{"compound": "Ca2AgGa7", "space_group": "P-4m2, tetragonal", "method": "r²SCAN", "density [g cm⁻³]": 5.67, "ΔE vs. competing phases [meV/atom]": -3, "atomization energy per atom [eV per atom]": 3.11, "electronic density of states at the Fermi level N(EF) [per eV per atom]": 0.23}
{"compound": "Sr2AuSb", "space_group": "Fm-3m, cubic", "method": "r²SCANh", "ΔEf [eV per atom]": -1.1}
{"compound": "Pb7Ti8SiO32", "space_group": "Fmm2", "method": "HSE06", "volume [A^3/atom]": 12}
{"compound": "TaW2B4", "space_group": "Immm, orthorhombic", "method": "r²SCAN", "density [g cm⁻³]": 14.33, "ΔE vs. competing phases [meV/atom]": 30, "atomization energy per atom [eV per atom]": 7.44, "electronic density of states at the Fermi level N(EF) [per eV per atom]": 0.29}
{"compound": "Ag2SiO3", "space_group": "P212121", "method": "G0W0 with spin-orbit coupling", "theoretical bandgap energy [eV]": 2.3}
{"compound": "YWC2 (102)", "space_group": "Pnma, orthorhombic", "method": "r²SCAN", "WF [eV]": 3.3}
{"compound": "Ta5W4", "space_group": "I4/mmm", "system": "(301) surface", "method": "r²SCAN+rVV10", "WF [eV]": 4.9}
{"compound": "Sb2Se2S", "space_group": "R-3m", "system": "Zr on Sb's site", "method": "derived from HSE06, and from a hydrogen-like model (on r²SCAN+rVV10's band mass), and from the study of a defect (r²SCAN+rVV10, against HSE06's band edges)", "formation energy ΔEf of the ionised Zr impurity at EF = EC [eV]": 0.41}
{"compound": "Cu8ScIn7Se8S8", "space_group": "C2", "system": "(22-1) surface", "method": "r²SCAN", "surface formation energy [J/m^2]": 0.5}
{"compound": "PrPt2Si", "space_group": "Pnma", "method": "r²SCAN", "density [g cm⁻³]": 12.40, "ΔE vs. competing phases [meV/atom]": 66, "electronic density of states at the Fermi level N(EF) [per eV per atom]": 0.31}
{"compound": "mullite-type Bi2Al4O9", "system": "zinc-for-bismuth substitution (ZnBi)", "method": "the study of a defect (r²SCAN, against HSE06's band edges, with one trapped carrier's self-interaction removed)", "ΔHf of the defect at EF = E_VBM + Eg/2 in its most favorable growth limit [eV]": 1.55}
{"compound": "NaSCN", "space_group": "Pnma", "method": "r²SCAN", "theoretical bandgap energy [eV]": 4.6}
{"compound": "pyrite-type ruthenium(IV) sulfide", "method": "derived from a search for surface states (r²SCAN)", "surface band gap as a percentage of the bulk gap at the semi-local level [%]": 73}
{"compound": "Sc5Se2 (010)", "space_group": "C2/c, monoclinic", "method": "r²SCAN", "surface formation energy [J/m^2]": 1.1}
{"compound": "SiAs (silicon monoarsenide)", "space_group": "P6_3/mmc, hexagonal", "experimental value": "SiAs (C2/m): band gap 1.45 eV (powder, diffuse reflectance)", "method": "HSE06", "theoretical direct band gap [eV]": 2.30, "theoretical SOC-corrected band gap [eV]": 0.94}
{"compound": "FeGa2S4", "space_group": "P-3m1", "method": "r²SCAN+rVV10", "bulk modulus K [GPa]": 43}
{"compound": "Fe2Co3Al", "space_group": "P-3m1, trigonal", "method": "r²SCAN", "theoretical bandgap energy [eV]": 0.0}
{"compound": "Ba2Y2Zn8O13", "space_group": "Cm", "method": "r²SCAN", "volume [A^3/atom]": 14}
{"compound": "CaNi3Al2 (30-31)", "space_group": "P6/mmm, hexagonal", "system": "spin polarisation off", "method": "r²SCAN", "surface formation energy [J/m^2]": 1.7}
{"compound": "Zr3AlO", "space_group": "Pm-3m", "method": "r²SCAN+rVV10", "modulus of rigidity (G) [GPa]": 7, "Young's modulus of elasticity [GPa]": 21}
{"compound": "Ag8Zn15Al8SnO32", "space_group": "I-4", "method": "r²SCANh", "ΔEf [eV per atom]": -1.8}
{"compound": "TiNbAs", "space_group": "Pnma", "system": "(210) surface", "method": "the study of adsorption in HSE06 (starting from r²SCAN's structures)", "DFT-HSE06 adsorption energy of atomic oxygen [eV]": -2.55}
{"compound": "ZnIn2SnN4", "space_group": "I-42m, tetragonal", "method": "HSE06", "theoretical bandgap energy [eV]": 0.8}
{"compound": "Mg40Zn7GeN32", "space_group": "Imm2", "system": "(121) surface", "method": "r²SCAN", "surface formation energy [J/m^2]": 1.1}
{"compound": "La3Re2O10", "space_group": "C2/m, monoclinic", "method": "r²SCAN", "net spin moment [Bohr magnetons per atom]": 0.0}
{"compound": "MgHgSi2As4", "space_group": "I-4, tetragonal", "method": "HSE06 with spin-orbit coupling", "theoretical bandgap energy [eV]": 1.4}
{"compound": "Ce11Ni4In9", "space_group": "Cmmm, orthorhombic", "method": "r²SCAN", "maximum local magnetic moment [μB]": 1.25, "volume magnetization μ0M [T]": 0.19, "abs(P(EF)) [%]": 35}
{"compound": "antiperovskite Sc3InN", "space_group": "Pm-3m", "method": "PBEsol", "density [g cm⁻³]": 5.09, "ΔE vs. competing phases [meV/atom]": -138, "electronic density of states at the Fermi level N(EF) [per eV per atom]": 0.46}
{"compound": "GaTi7F24", "space_group": "P-1, triclinic", "method": "r²SCAN+U", "ΔEf [eV per atom]": -3.6}
{"compound": "LiBeN", "space_group": "P2_1/c, monoclinic", "method": "HSE06", "theoretical direct band gap [eV]": 4.17}
{"compound": "ZrFeGe2", "space_group": "Cmce, orthorhombic", "method": "r²SCAN", "net spin moment [Bohr magnetons per atom]": 0.0}
{"compound": "ramsdellite titanium(IV) oxide", "space_group": "Pnma, orthorhombic", "experimental value": "density 3.87 g/cm³ (TiO2-R (ramsdellite)); TiO2 (anatase, I41/amd): smallest direct gap 3.5 eV", "method": "HSE06", "theoretical direct band gap [eV]": 4.28, "density [g cm⁻³]": 3.89, "ΔE vs. competing phases [meV/atom]": 62}